First-principles data

| compound | symmetry | case | method | remark | result | expt. |
|---|---|---|---|---|---|---|
| ordered K0.5Rb0.5HF2 | I422 | at 4 GPa | PBE0 | - | mean atomic volume 13.3 A^3/atom | - |
| intermetallic Fe4Al3 | I4/mmm | +4.5% strain applied along the [001] axis | hybrid DFT (HSE06) | - | calculated energy gap 0.00 eV | - |
| ordered Ga0.5Al0.5BAs2 | Amm2 | - | MACE-MPA-0+D3(BJ) (machine-learned potential) | without LO-TO splitting | highest phonon wavenumber at q = 0 (without LO–TO splitting) 418 1/cm | - |
| Cu2VTeS3 | Cm | - | r2SCAN+D3(BJ) | - | S–neighbour distance averaged over the 3 closest atoms 2.228 Å; Te–neighbour distance averaged over the 3 closest atoms 2.547 Å | - |
| Al3B3As4Sb2 | P3m1 | -1.5% (0001) biaxial strain | r2SCAN+SOC | - | mean atomic volume 19.5 A^3/atom | - |
| Ge5Sn | I-4m2 | - | DFT (r2SCAN) | - | mean atomic volume 24.8 A^3/atom | - |
| BeAg2GeS4 | I-4 | +2.25% shear strain between [110] and [001] | hybrid DFT (HSE06) | - | calculated energy gap 2.69 eV | - |
| CoPdO2 delafossite | - | - | DFT-PBEsol | - | calculated energy gap 0.00 eV | band gap = 0 eV (a metal, no gap) |
| hexagonal Mn3Ge | P63/mmc | -0.75% strain applied along the [0001] axis | hybrid DFT (HSE06) | - | calculated energy gap 0.00 eV | unstrained Mn3Ge (phase not stated): band gap = 0 eV (a metal, no gap) |
| ordered BiSeI0.5Br0.5 | Pm | - | HSE06+D3(BJ) | - | highest Gamma-point phonon wavenumber of the calculated cell 186.8 1/cm; mixing enthalpy with respect to P21/m BiSeI and P21/m BiSeBr 0.036 meV per atom | - |
| ReB2-type RuB2 | P63/mmc | +2% uniaxial strain along [0001], other dimensions held | hybrid DFT (HSE06) | - | lowest optical-branch frequency at the BZ center (negative for an imaginary mode) 177.1 1/cm | - |
| Mg2Cd3S5 | I-4m2 | - | DFT (LDA) | - | mean atomic volume 23.0 A^3/atom | - |